CuBO2 in I-42d | optB88-vdW | volume: 8.2 Å³/atom
PtAu3 in C2/m | N12 | volume: 16.7 Å³/atom
Al2InNP2 in I-4m2, -4.5% uniaxial strain along [001] | DFT-PBEsol | volume: 17.3 Å³/atom
RhSbSe in P213 | TM | volume: 19.6 Å³/atom
Pt5W in P-62m, +3% uniaxial strain along [1-100] | EAM (force field) | volume: 15.8 Å³/atom
La2YFe3Si6 in C2/m | DFT (r2SCAN) | volume: 17.5 Å³/atom
TiSTe in P-3m1, -1.5% biaxial strain in the (0001) plane | rVV10 | volume: 22.9 Å³/atom
ZnRbSb in P63/mmc | DFT-PBEsol | volume: 32.5 Å³/atom
HfPtNiSi2 in I-4m2 | GAM | volume: 14.1 Å³/atom
HfTiZnIn in P4mm | PET-OMAD-S (machine-learned potential) | volume: 17.9 Å³/atom
LuCu4In in F-43m, +2.4% biaxial strain in the (001) plane | OFR2 | volume: 15.1 Å³/atom
Ag3CaSi2 in Cmmm | DFT-PBEsol | volume: 18.2 Å³/atom
CoAuNa2O4 in Cm, +0.75% biaxial strain in the (100) plane | CHGNet 0.3.0+D3(BJ) (machine-learned potential) (remark: doubtful: it relaxed to a cell whose proportions differ from the given one's by over 8%) | volume: 13.5 Å³/atom
Sc2Nb2O7 in C2/m | hybrid DFT (HSE06) | volume: 13.6 Å³/atom
bcc Li, +1.2% uniaxial strain along [001] | MEAM (force field) | volume: 21.8 Å³/atom [expt.: unstrained Li (Im-3m): volume = 21.61 Å³/atom (293 K, diffraction)]
Cu2Si in P-62m | MACE-MPA-0 (machine-learned potential) | volume: 12.3 Å³/atom